- OsKNBr4 (space group P4/nmm): DFT (PBE) calculated bandgap 2.2 eV
- TiHfAc2O6 (space group P21/c): r2SCAN meta-GGA largest atomic magnetic moment 1.15 μB, net magnetization 0.00 T, energy gain of the FM state over the most stable alternative spin configuration -25 meV per magnetic atom
- La10Co2Si5 (space group I422): r2SCAN meta-GGA net magnetization 0.1 μB/atom
- Hg2As2PI (space group C2/c): r2SCAN+rVV10 calculated bandgap 1.1 eV
- La2SBr2 (space group R-3m): r2SCAN+rVV10 volume 30 A^3/atom
- caesium iodide (space group Fm-3m): r2SCAN meta-GGA mass per unit volume 3.65 g/cm^3, atomization energy per atom 2.74 eV atom⁻¹ [measured: CsI (CsCl type, Pm-3m): density 4.51 g/cm³; CsI (Pm-3m): cohesive energy 127 kcal/mol (eight-coordinate structure)]
- Ru2FeSn (space group Fm-3m): r2SCAN+rVV10 formation enthalpy -0.1 eV atom⁻¹
- BiPd (space group Cmcm): r2SCAN meta-GGA volume 21 A^3/atom [measured: BiPd (P63/mmc): volume 22.04 Å³/atom (diffraction)]
- Th2PdO5 (space group C2/m): r2SCAN meta-GGA net magnetization 0.0 μB/atom
- Ca2CrRuO6 (space group P21/c), transition: Curie: r2SCAN linear response, mean field TC^MFA (linear response) 580 K
- Hf2CO2 (space group P-3m1): r2SCAN+rVV10 formation enthalpy -2.6 eV atom⁻¹
- Lu2ZrO8Se (space group I-42m): r2SCAN meta-GGA mass per unit volume 7.61 g/cm^3, E_compound − E_competing phases 54 meV atom⁻¹, atomization energy per atom 6.06 eV atom⁻¹
- CoFe2B2 (space group P4/mbm): r2SCAN meta-GGA volume 9 A^3/atom
- KTaO3 (space group Pm-3m): r2SCANh calculated bandgap 3.4 eV [measured: band gap 3.5 eV (perovskite, approximate)]
- Sn3PbSrCs2 (space group P21/m), temperature: 300, doping: 20: r2SCAN meta-GGA Nv*K* for electrons (n = 10²⁰ cm⁻³, T = 300 K) 4.0, n-type power factor anisotropy at 300 K (best-axis peak over worst-axis value at the same doping) 6.2, complexity factor Nv*K* at a hole doping level of 10²⁰ cm⁻³ and T = 300 K 3.2, p-type PF_best/PF_worst at 300 K and the optimal doping for the best axis 190.4
- Li3B (space group Fm-3m): DFT (PBE) volume 11 A^3/atom
- SnCaBr4 (space group Pmc21): r2SCAN+rVV10 formation enthalpy -1.5 eV atom⁻¹
- NiK2As2 (space group Cmcm): r2SCAN meta-GGA largest atomic magnetic moment 0.14 μB, net magnetization 0.04 T, absolute spin polarisation at the Fermi level 49 %
- B7O9F3 (space group R3): DFT (PBE) net magnetization 0.0 μB/atom
- NiLi6Cl8 (space group Fm-3m): r2SCAN meta-GGA calculated bandgap 2.6 eV
- IrCuLa2O6 (space group P-1): r2SCAN+rVV10 mass per unit volume 8.53 g/cm^3, E_compound − E_competing phases 17 meV atom⁻¹, atomization energy per atom 6.07 eV atom⁻¹, electronic DOS g(EF) 0.15 per eV per atom
- RuTa4B4 (space group Immm): DFT (PBE) calculated bandgap 0.0 eV
- CrNaCl3 (space group Cc), kelvin: 600: PBEsol+DMFT on the frontier bands at 600 K, paramagnetic paramagnetic gap from DMFT on the frontier bands 2.7 eV, long-time local moment mz (frontier-band DMFT, PM phase) 4 μB, z component of the instantaneous local moment in frontier-band DMFT 3.99 μB
- nickelous sulfate (space group Cmcm): r2SCAN+rVV10 volume 10 A^3/atom [measured: volume 10.68 Å³/atom (diffraction)]